First-principles data

Crystal; Symmetry; System; Method; Remark; Computed band gap [eV]; experiment
trigonal Na2PdC2; #164; -2% equibiaxial strain in (0001); DFT (PBEsol); -; 0.73; unstrained Na2PdC2 (P-3m1): smallest direct gap = 2.09 eV (powder, diffuse reflectance)
delafossite copper(I) aluminate; #166; -; PBE+U; -; 2.09; -
orthorhombic Ru5PdGe2Si; #38; pressure: 3 GPa; TPSS; -; 0.00; -
orthorhombic Hf2ZrNbO8; #25; -; DFT (PBE); -; 0.00; -
2H-Si0.5Ge0.5; -; pressure: 2 GPa; PBE0@PBE; -; 1.52; Si0.5Ge0.5 (alloy, amorphous): optical gap = 1.43 eV (film, hydrogenated a-Si,Ge:H, about 50 at.% Ge, magnetron sputtered, Tauc plot)
rhombohedral Pb2ZrSnO6; #160; -; mBJ; -; 4.04; -
orthorhombic B2NP; #35; -; HSE06@PBE; -; 1.20; -
SrCaZr2O6; I-42m; -; LAK; -; 4.51; -
CdSnO2; P4mm; -; DFT (r2SCAN); -; 0.73; -
monoclinic YInGa2Al2P6; #8; -; GLLB-SC; -; 2.24; -
rhombohedral yttrium chromite; #167; -; hybrid DFT (HSE06); -; 4.51; -
orthorhombic Si2GeO6; #21; -2% equibiaxial strain in (001); DFT-LDA; -; 4.56; -
L12 MgAg3; -; -; AM05; -; 0.00; -
orthorhombic ordered Ba0.5Sr0.5Zr0.5Ti0.5O3; #25; uniaxial strain ε = -1.5% along [001]; DFT (PBE); -; 2.39; -
TiSnS4; Imma; +1% uniaxial strain along [010]; DFT (PBE); -; 0.00; -
germanium monotelluride; -; isolated sheet; GLLB-SC; -; 0.44; -
B6N5Sb; Cm; -; hybrid DFT (HSE06); -; 0.00; -
rhombohedral aluminium oxide; #148; -; WC; -; 5.82; Al2O3 (α (corundum), R-3c): band gap = 9.0 eV (approximate value)
cubic titania; #225; -; PW91; -; 1.13; TiO2 (phase not stated): band gap = 3.05 eV (above 800 K)
orthorhombic AuInF4; #65; -; AM05; -; 0.00; -
orthorhombic GaAl2B2As5; #44; uniaxial strain ε = -2% along [100]; mBJ; -; 1.00; -
monoclinic CoNiGeSi; #11; +2% equibiaxial strain in (010); revPBE; -; 0.00; -
rhombohedral SrSnS3; #160; pressure: 4.5 GPa; HSE06@PBE; -; 0.84; -
trigonal ZrW2MoN4; #156; uniaxial strain ε = +3% along [11-20]; DFT (r2SCAN); -; 0.00; -
fluorite hafnium dioxide; -; -; GW (G0W0 from PBE); -; 5.16; HfO2 (phase not stated): band gap = 5.9 eV
InSbSe2Te; -; sheet; DFT-LDA; -; 0.53; -
Sn6SSe3Te2; Cm; on the lattice of Ge6SSe3Te2; HSE03; doubtful: the step to a band edge, which was taken from another method's bands, may not hold here; 0.00; -
ScSbSe3; -; isolated sheet; hybrid DFT (HSE06); -; 1.57; -
cubic perovskite calcium tin oxide; -; -; GW (G0W0 from PBE); -; 2.80; CaSnO3 (perovskite, Pnma): optical gap = 4.44 eV
β-Pb3P2O8; #166; +2% equibiaxial strain in (11-20); HSE06@PBE; -; 4.52; -
rhombohedral lithium hydroxide; #160; uniaxial strain ε = -3% along [0001]; GW (G0W0 from PBE); -; 7.76; -
Cs6CuAgO2; P-6m2; -; hybrid DFT (HSE06); doubtful: the k-points may have missed a band edge, or a crossing of bands; 2.29; -